Crystal  Space group  System  experiment  Theory  Remark  Result
tetragonal Cd₄SSeTe₂  P4̄2m, no. 111  +4.5% shear, axes [001] and [100]  -  DFT-PBEsol  without LO-TO splitting  highest Γ-point phonon frequency 242 cm-1
Ni5Au  P4/mmm  -  -  PET-OMat-S (machine-learned potential)  -  K0 187 GPa
tetragonal intermetallic RuRh₂Al₃  P4/mmm, no. 123  -  -  DFT-PBEsol  -  K0 215 GPa
Sr5Ga  P4/mmm  -  -  DFT-PBEsol  doubtful  ρab (phonon-limited, 300 K) 58.74 μΩ·cm; c-axis ρe-ph at 300 K 121.8 μΩ·cm; electron-phonon interaction constant lambda 0.232; mean free path of electrons at 300 K 6.114 nm
hexagonal titanium platinum germanide TiPtGe  P6₃/mmc, no. 194  -  -  DFT-PBEsol  -  K0 183 GPa
orthorhombic Bi₂SiO₅  Cmc2₁, no. 36  -  static permittivity = 30 (orthorhombic)  DFT-r2SCAN  -  static εr 34.6
monoclinic Ag₂HgSiTe₂Se₂  Pc, no. 7  -  -  DFT-PBEsol  -  average bond length from Te to its 4 closest atoms 2.706 Å; average bond length from Se to its 4 closest atoms 2.567 Å
triclinic Na₂LiInBr₂Cl₄  P1, no. 1  +1.6% uniaxial deformation along [100]  -  DFT-PBEsol  without LO-TO splitting  highest Γ-point phonon frequency 271 cm-1
cubic intermetallic Pd₇In  Fm3̄m, no. 225  -  -  DFT (LDA)  doubtful  density of electronic states g(E) within roughly 0.2 eV on either side of the Fermi level 1.314 states/eV per atom
cubic intermetallic ReFe₂In  Fm3̄m, no. 225  -  -  SevenNet-0 (machine-learned potential)  -  formation energy 0.33 eV atom⁻¹
B4 ZnO  -  -  band gap = 3.44 eV (0 K, direct)  DFT-HSE06  -  computed band gap 2.49 eV
orthorhombic magnesium tin zinc oxide Mg₂SnZnO₄  Pmm2, no. 25  -  -  r2SCAN+rVV10  -  average volume per atom 11.8 Å^3/atom
tetragonal LaIr₂B₂C  I4/mmm, no. 139  -  -  DFT-r2SCAN  -  a 3.876 Å; lattice parameter c 10.48 Å; theoretical density 11.74 g/cm³; average distance from each atom to its closest neighbor 1.959 Å
trigonal barium strontium arsenide Ba₂SrAs₂  P3̄m1, no. 164  -  -  DFT-PBEsol  -  wavenumber of the lowest-lying optical phonon at the Brillouin zone centre (negative if imaginary) 70.01 cm-1
orthorhombic lead germanide PbGe₂  Imm2, no. 44  -  -  optB88-vdW  -  formation energy 0.20 eV atom⁻¹
tetragonal rhodium zinc germanide Rh₂ZnGe  P4/mmm, no. 123  -  -  MS-PBEl  -  average volume per atom 13.6 Å^3/atom
cubic hafnium niobium oxide HfNb₂O₇  Pa3̄, no. 205  -  -  DFT-r2SCAN  -  wavenumber of the lowest-lying optical phonon at the Brillouin zone centre (negative if imaginary) 47.05 cm-1; relative permittivity εr (electronic contribution, averaged over directions) 3.268; orientationally averaged refractive index in the long-wavelength limit 1.808; optical anisotropy Δn (ne − no) 0.000
hexagonal tantalum niobium nitride TaNb₄N₅  P6̄m2, no. 187  -  -  WC  -  density of electronic states g(E) within roughly 0.2 eV on either side of the Fermi level 0.106 states/eV per atom
hexagonal tantalum vanadium nitride Ta₂VN₃  P6₃/mmc, no. 194  -  -  DFT-PBEsol  -  electron-phonon resistivity at 300 K 41.4 μΩ·cm
cubic ZnS  -  -  thermal conductivity = 27 W/(m K) (m-ZnS grade)  DFT-r2SCAN  -  mean phonon thermal conductivity κph at a temperature of 300 K 37.38 W/(m K); orientation-averaged phonon thermal conductivity at 300 K for isotopically pure material 42.14 W/(m K)
trigonal WSn₃S₆Te₂  P3m1, no. 156  -  -  rVV10  -  formation energy -0.20 eV atom⁻¹
trigonal intermetallic MgYIr₂Ga₂  P3̄m1, no. 164  (0001)-plane biaxial strain: +1%  -  MACE-MPA-0 (machine-learned potential)  -  energy relative to the unstrained structure 2.509 meV per atom; ⟨σ∥⟩ (tension positive) 2.228 GPa
trigonal intermetallic HfV₂Rh₉  P3̄m1, no. 164  (0001)-plane biaxial strain: +1.6%  -  DFT-r2SCAN  -  density of electronic states g(E) within roughly 0.4 eV on either side of the Fermi level 0.711 states/eV per atom; energy relative to the unstrained structure 12.19 meV per atom; ⟨σ∥⟩ (tension positive) 8.388 GPa
cubic magnesium hafnium oxide Mg₂HfO₄  Fd3̄m, no. 227  at p = 4 GPa  -  DFT-r2SCAN  -  computed Eg (direct) 5.566 eV
tetragonal intermetallic La₃Au₂Zn  P4/mmm, no. 123  -  -  DFT-HSE06  -  computed band gap 0.00 eV
cubic intermetallic MgYScAl  F4̄3m, no. 216  -  -  HISS  -  computed band gap 0.00 eV
monoclinic AgHg₂AlSe₃S  Cm, no. 8  -  -  MS0  -  hole eff. mass (directional harmonic avg.) 0.245 m0
anatase (TiO₂)  -  uniaxial ε_[001] = +1.6%, ε⊥ = 0  unstrained TiO2 (anatase, I41/amd): highest zone-centre phonon = 639 cm⁻¹ (powder, Raman)  GFN1-xTB (tight binding)  without LO-TO splitting  highest Γ-point phonon frequency 528 cm-1
wurtz-stannite MgCu₂SiS₄  -  (010)-plane biaxial strain: -2.4%  -  DFT-r2SCAN  -  energy relative to the unstrained structure 9.060 meV per atom; ⟨σ∥⟩ (tension positive) -3.229 GPa
tetragonal intermetallic SrMg₂InSn  I4mm, no. 107  -  -  PET-OMAD-S (machine-learned potential)  -  average volume per atom 27.3 Å^3/atom
rhombohedral Ag₈SF₆  R3̄, no. 148  -  -  r2SCANh+SOC  -  computed band gap 0.97 eV
hexagonal CsICl₂  P6₃/mmc, no. 194  -  -  DFT-HSE06  -  computed Eg (direct) 3.604 eV